TaAs (tantalum arsenide) (space group I4$_{1}$md)
functional: LDA
length of lattice vector a: 3.414 Å
c lattice constant: 11.54 Å
density: 12.63 g/cc
⟨d$_{NN}$⟩: 2.584 Å
lab value: a = 3.436, c = 11.644 Å